Ga<sub>5</sub>H<sub>9</sub> (I4mm, #107) by HSE06+D3(BJ) -> strong-absorption edge at α = 10 × 10⁴ cm⁻¹ 3.671 eV, spectral reflectance at 589 nm 13.79 %, refractive index n (λ = 589 nm) 2.181, extinction coefficient at 589 nm 0.000, refractive index n (λ = 193 nm) 1.843, extinction coefficient at 193 nm 1.469
orthorhombic perovskite CaZrO<sub>3</sub>, +1.6% strain applied along the [010] axis by DFT (r2SCAN) -> strong-absorption edge at α = 10 × 10⁴ cm⁻¹ 4.912 eV, spectral reflectance at 589 nm 12.78 %, refractive index n (λ = 589 nm) 2.113, extinction coefficient at 589 nm 0.000, refractive index n (λ = 193 nm) 2.522, extinction coefficient at 193 nm 1.310 [lab value: unstrained CaZrO3 (orthorhombic perovskite, Pnma): refractive index = 2.05 (at 589 nm, least principal value)]
CaSeF<sub>6</sub> (C2/m, #12) by DFT (r2SCAN) -> strong-absorption edge at α = 10 × 10⁴ cm⁻¹ 5.065 eV, spectral reflectance at 589 nm 5.929 %, refractive index n (λ = 589 nm) 1.644, extinction coefficient at 589 nm 0.000, refractive index n (λ = 193 nm) 1.169, extinction coefficient at 193 nm 0.000
Cu<sub>2</sub>BiScSe<sub>4</sub> (I-42m, #121) by hybrid DFT (HSE06) -> strong-absorption edge at α = 10 × 10⁴ cm⁻¹ 1.938 eV, spectral reflectance at 589 nm 32.13 %, refractive index n (λ = 589 nm) 3.347, extinction coefficient at 589 nm 0.911, refractive index n (λ = 193 nm) 1.781, extinction coefficient at 193 nm 1.682
Ruddlesden-Popper Ba<sub>2</sub>ZrO<sub>4</sub> by HSEsol -> strong-absorption edge at α = 10 × 10⁴ cm⁻¹ 5.561 eV, spectral reflectance at 589 nm 11.28 %, refractive index n (λ = 589 nm) 2.012, extinction coefficient at 589 nm 0.000, refractive index n (λ = 193 nm) 2.781, extinction coefficient at 193 nm 0.718
Ruddlesden-Popper Sr<sub>2</sub>SnO<sub>4</sub> (I4/mmm, #139), 3 GPa by TASK -> strong-absorption edge at α = 10 × 10⁴ cm⁻¹ 6.115 eV, spectral reflectance at 589 nm 7.827 %, refractive index n (λ = 589 nm) 1.777, extinction coefficient at 589 nm 0.000, refractive index n (λ = 193 nm) 2.118, extinction coefficient at 193 nm 0.196
β-MoSi2 (P6222), -1.5% uniaxial strain along [11-20] by TPSS -> strong-absorption edge at α = 10 × 10⁴ cm⁻¹ 1.254 eV, spectral reflectance at 589 nm 55.91 %, refractive index n (λ = 589 nm) 5.234, extinction coefficient at 589 nm 2.937, refractive index n (λ = 193 nm) 2.140, extinction coefficient at 193 nm 3.673 [lab value: unstrained MoSi2 (C11b, I4/mmm): refractive index = 2.282 (single crystal, at 288.3 nm, along c, ellipsometry)]
NaLiRaSnSe<sub>4</sub> (I-4, #82), biaxially strained by -0.8% in the (001) plane by hybrid DFT (HSE06) -> strong-absorption edge at α = 10 × 10⁴ cm⁻¹ 3.574 eV, spectral reflectance at 589 nm 16.40 %, refractive index n (λ = 589 nm) 2.361, extinction coefficient at 589 nm 0.000, refractive index n (λ = 193 nm) 2.327, extinction coefficient at 193 nm 1.622
MgO (R3m, #160) by DFT (PBEsol) -> strong-absorption edge at α = 10 × 10⁴ cm⁻¹ 4.245 eV, spectral reflectance at 589 nm 8.130 %, refractive index n (λ = 589 nm) 1.798, extinction coefficient at 589 nm 0.000, refractive index n (λ = 193 nm) 1.980, extinction coefficient at 193 nm 0.400 [lab value: MgO (Fm-3m): refractive index = 1.7227 (polycrystal, at 1000 nm, 293 K)]
Ge2PN3 (P21) by revTPSS -> strong-absorption edge at α = 10 × 10⁴ cm⁻¹ 1.895 eV, spectral reflectance at 589 nm 35.76 %, refractive index n (λ = 589 nm) 3.800, extinction coefficient at 589 nm 0.788, refractive index n (λ = 193 nm) 2.265, extinction coefficient at 193 nm 1.899
CuPN2 (I-42d), -2.4% biaxial strain in the (001) plane by DFT (r2SCAN) -> strong-absorption edge at α = 10 × 10⁴ cm⁻¹ 3.543 eV, spectral reflectance at 589 nm 19.30 %, refractive index n (λ = 589 nm) 2.567, extinction coefficient at 589 nm 0.000, refractive index n (λ = 193 nm) 2.168, extinction coefficient at 193 nm 0.955
CoCl3 (R-3) by GW (G0W0 from HSE06) -> strong-absorption edge at α = 10 × 10⁴ cm⁻¹ 4.697 eV, spectral reflectance at 589 nm 13.36 %, refractive index n (λ = 589 nm) 2.152, extinction coefficient at 589 nm 0.000, refractive index n (λ = 193 nm) 2.186, extinction coefficient at 193 nm 1.571
MoO<sub>3</sub>-II, biaxially strained by -1% in the (001) plane by hybrid DFT (HSE06) -> strong-absorption edge at α = 10 × 10⁴ cm⁻¹ 4.232 eV, spectral reflectance at 589 nm 17.51 %, refractive index n (λ = 589 nm) 2.439, extinction coefficient at 589 nm 0.000, refractive index n (λ = 193 nm) 1.891, extinction coefficient at 193 nm 1.770 [lab value: unstrained MoO3 (Pnma): refractive index = 2.3]
Y<sub>6</sub>WO<sub>12</sub> (R-3, #148) by hybrid DFT (HSE06) -> strong-absorption edge at α = 10 × 10⁴ cm⁻¹ 5.014 eV, spectral reflectance at 589 nm 11.73 %, refractive index n (λ = 589 nm) 2.042, extinction coefficient at 589 nm 0.000, refractive index n (λ = 193 nm) 1.992, extinction coefficient at 193 nm 0.531
SrLa<sub>2</sub>PbO<sub>6</sub> (R-3, #148), cell parameters taken from CaLa<sub>2</sub>PbO<sub>6</sub> by hybrid DFT (HSE06) -> strong-absorption edge at α = 10 × 10⁴ cm⁻¹ 5.295 eV, spectral reflectance at 589 nm 10.83 %, refractive index n (λ = 589 nm) 1.981, extinction coefficient at 589 nm 0.000, refractive index n (λ = 193 nm) 2.229, extinction coefficient at 193 nm 0.303
Pb<sub>5</sub>Sn<sub>2</sub>S<sub>7</sub> (C2/m, #12), 2 GPa by DFT (r2SCAN) -> strong-absorption edge at α = 10 × 10⁴ cm⁻¹ 1.450 eV, spectral reflectance at 589 nm 45.12 %, refractive index n (λ = 589 nm) 4.655, extinction coefficient at 589 nm 1.397, refractive index n (λ = 193 nm) 0.890, extinction coefficient at 193 nm 1.776
K<sub>3</sub>SF (Pm-3m, #221) by GW (G0W0 from r2SCAN) -> strong-absorption edge at α = 10 × 10⁴ cm⁻¹ 5.210 eV, spectral reflectance at 589 nm 6.842 %, refractive index n (λ = 589 nm) 1.708, extinction coefficient at 589 nm 0.000, refractive index n (λ = 193 nm) 2.228, extinction coefficient at 193 nm 0.619
Te<sub>2</sub>O<sub>3</sub>F<sub>2</sub> (P-1, #2), uniaxially strained by +3.6% along [100], zero transverse strain by r2SCAN+D3(BJ) -> strong-absorption edge at α = 10 × 10⁴ cm⁻¹ 4.189 eV, spectral reflectance at 589 nm 12.84 %, refractive index n (λ = 589 nm) 2.116, extinction coefficient at 589 nm 0.000, refractive index n (λ = 193 nm) 2.060, extinction coefficient at 193 nm 0.987
InAl3AsSb3 (Amm2) by TM -> strong-absorption edge at α = 10 × 10⁴ cm⁻¹ 2.015 eV, spectral reflectance at 589 nm 39.98 %, refractive index n (λ = 589 nm) 4.352, extinction coefficient at 589 nm 0.600, refractive index n (λ = 193 nm) 0.804, extinction coefficient at 193 nm 2.229
PbHg<sub>2</sub>Zn<sub>3</sub>Se<sub>6</sub> (Pmm2, #25), cell parameters taken from CdHg<sub>2</sub>Zn<sub>3</sub>Se<sub>6</sub> by DFT (PBEsol) -> strong-absorption edge at α = 10 × 10⁴ cm⁻¹ 1.829 eV, spectral reflectance at 589 nm 34.67 %, refractive index n (λ = 589 nm) 3.569, extinction coefficient at 589 nm 0.988, refractive index n (λ = 193 nm) 1.883, extinction coefficient at 193 nm 1.981
chalcopyrite MgSiP<sub>2</sub> by rSCAN -> strong-absorption edge at α = 10 × 10⁴ cm⁻¹ 3.082 eV, spectral reflectance at 589 nm 27.36 %, refractive index n (λ = 589 nm) 3.194, extinction coefficient at 589 nm 0.002, refractive index n (λ = 193 nm) 1.824, extinction coefficient at 193 nm 2.484
Sn<sub>2</sub>LaTaO<sub>6</sub> (R-3, #148) by DFT (PBEsol) -> strong-absorption edge at α = 10 × 10⁴ cm⁻¹ 2.908 eV, spectral reflectance at 589 nm 22.52 %, refractive index n (λ = 589 nm) 2.806, extinction coefficient at 589 nm 0.000, refractive index n (λ = 193 nm) 2.024, extinction coefficient at 193 nm 1.830
LiNCO (Pm, #6) by r2SCAN50 -> strong-absorption edge at α = 10 × 10⁴ cm⁻¹ 9.218 eV, spectral reflectance at 589 nm 5.959 %, refractive index n (λ = 589 nm) 1.646, extinction coefficient at 589 nm 0.000, refractive index n (λ = 193 nm) 1.815, extinction coefficient at 193 nm 0.000
SbInO<sub>3</sub> (Cm, #8) by DSH (remark: doubtful: the result may have an error that comes from the set-up or the analysis) -> strong-absorption edge at α = 10 × 10⁴ cm⁻¹ 6.535 eV, spectral reflectance at 589 nm 9.302 %, refractive index n (λ = 589 nm) 1.878, refractive index n (λ = 193 nm) 2.687, extinction coefficient at 193 nm 0.028
SeO2 (P42/mbc), -2.4% uniaxial strain along [100] by HSE06+D3(BJ) -> strong-absorption edge at α = 10 × 10⁴ cm⁻¹ 5.429 eV, spectral reflectance at 589 nm 11.43 %, refractive index n (λ = 589 nm) 2.022, extinction coefficient at 589 nm 0.000, refractive index n (λ = 193 nm) 2.770, extinction coefficient at 193 nm 1.170 [lab value: unstrained SeO2 (P42/mbc): refractive index = 1.76 (at 589 nm)]
Na<sub>3</sub>CrH<sub>6</sub> (C2/m, #12) by hybrid DFT (HSE06) -> strong-absorption edge at α = 10 × 10⁴ cm⁻¹ 5.335 eV, spectral reflectance at 589 nm 7.941 %, refractive index n (λ = 589 nm) 1.785, extinction coefficient at 589 nm 0.000, refractive index n (λ = 193 nm) 2.017, extinction coefficient at 193 nm 1.259
HfOI2 (R3m) by r2SCAN+D3(BJ) -> strong-absorption edge at α = 10 × 10⁴ cm⁻¹ 2.976 eV, spectral reflectance at 589 nm 23.66 %, refractive index n (λ = 589 nm) 2.889, extinction coefficient at 589 nm 0.120, refractive index n (λ = 193 nm) 2.126, extinction coefficient at 193 nm 1.352
Zn<sub>2</sub>Cd<sub>2</sub>S<sub>2</sub>SeTe (Aem2, #39) by GAM -> strong-absorption edge at α = 10 × 10⁴ cm⁻¹ 2.532 eV, spectral reflectance at 589 nm 23.68 %, refractive index n (λ = 589 nm) 2.867, extinction coefficient at 589 nm 0.270, refractive index n (λ = 193 nm) 1.861, extinction coefficient at 193 nm 1.672
HfZr<sub>2</sub>S<sub>3</sub>Se<sub>3</sub> (R3, #146) by rev-vdW-DF2 -> strong-absorption edge at α = 10 × 10⁴ cm⁻¹ 1.438 eV, spectral reflectance at 589 nm 50.40 %, refractive index n (λ = 589 nm) 3.252, extinction coefficient at 589 nm 2.854, refractive index n (λ = 193 nm) 1.579, extinction coefficient at 193 nm 1.859
SiO<sub>2</sub> (P6<sub>3</sub>22, #182), -2.4% strain applied along the [11-20] axis by mBJ -> strong-absorption edge at α = 10 × 10⁴ cm⁻¹ 10.78 eV, spectral reflectance at 589 nm 2.262 %, refractive index n (λ = 589 nm) 1.354, extinction coefficient at 589 nm 0.000, refractive index n (λ = 193 nm) 1.406, extinction coefficient at 193 nm 0.000 [lab value: unstrained SiO2 (quartz, P3121): refractive index = 1.544 (at 589 nm, birefringent)]
CaSnO<sub>2</sub> (Pmmn, #59) by mBEEF -> strong-absorption edge at α = 10 × 10⁴ cm⁻¹ 0.876 eV, spectral reflectance at 589 nm 9.186 %, refractive index n (λ = 589 nm) 1.841, extinction coefficient at 589 nm 0.194, refractive index n (λ = 193 nm) 1.802, extinction coefficient at 193 nm 1.306
Ag<sub>2</sub>Bi<sub>2</sub>ZrO<sub>4</sub>Se<sub>2</sub> (I4/mmm, #139) by DFT (PBEsol) -> strong-absorption edge at α = 10 × 10⁴ cm⁻¹ 1.485 eV, spectral reflectance at 589 nm 36.17 %, refractive index n (λ = 589 nm) 3.863, refractive index n (λ = 193 nm) 1.806, extinction coefficient at 193 nm 1.898